First-principles data

* trigonal TiCuB (P-3m1): GGA-PBEsol density of states N(E) averaged over approximately E_F ± 0.2 eV 0.468 states/eV per atom, VRH shear modulus G 83.99 GPa, VRH Young's modulus 215.2 GPa, elastic stiffness coefficient c11 327.5 GPa, elastic stiffness coefficient c12 77.56 GPa, elastic stiffness coefficient c13 104.0 GPa
* Al4P3Sb (Amm2), -3.6% uniaxial strain along [100]: GFN1-xTB (tight binding) E_strain 9.404 meV/atom, uniaxial stress (tension positive) -3.905 GPa
* trigonal selenium (P3121): r²SCAN+D3(BJ) (remark: doubtful: it relaxed to a cell whose proportions differ from the given one's by over 8%) cell volume per atom 27 Å³ per atom [experimental value: volume = 27.10 Å³/atom (diffraction)]
* monoclinic La4S2TeSeH4 (C2/m): optPBE-vdW cell volume per atom 20 Å³ per atom
* monoclinic Zn2MoWS8 (P2): r²SCAN+rVV10 cell volume per atom 20 Å³ per atom
* cubic lithium (Im-3m): SevenNet-l3i5 (machine-learned potential) cell volume per atom 20 Å³ per atom [experimental value: volume = 21.05 Å³/atom (20 K, diffraction)]
* rhombohedral LiGePSe (R3m): r2SCAN meta-GGA cell volume per atom 21 Å³ per atom
* orthorhombic FeSi4 (Fmmm): PET-OMat-S (machine-learned potential) cell volume per atom 14 Å³ per atom
* trigonal Mo3Se4Te2 (P-3m1): rVV10 density of states N(E) averaged over approximately E_F ± 0.2 eV 0.405 states/eV per atom, VRH shear modulus G 17.79 GPa, VRH Young's modulus 46.95 GPa, elastic stiffness coefficient c11 131.2 GPa, elastic stiffness coefficient c12 8.62 GPa, elastic stiffness coefficient c13 26.05 GPa
* ReB2 (P63/mmc): r2SCAN meta-GGA density of states N(E) averaged over approximately E_F ± 0.4 eV 0.351 states/eV per atom
* TiRhAl (P63/mmc): HSE06 hybrid DFT density of states N(E) averaged over approximately E_F ± 0.2 eV 0.494 states/eV per atom
* tetragonal tin diselenide (I-42d), on the lattice of GeSe2: DD-r²SCANH calculated minimum direct band gap 2.310 eV [experimental value: unstrained SnSe2 (CdI2 type, P-3m1): smallest direct gap = 1.62 eV (single crystal, 300 K, forbidden direct transitions, optical absorption edge)]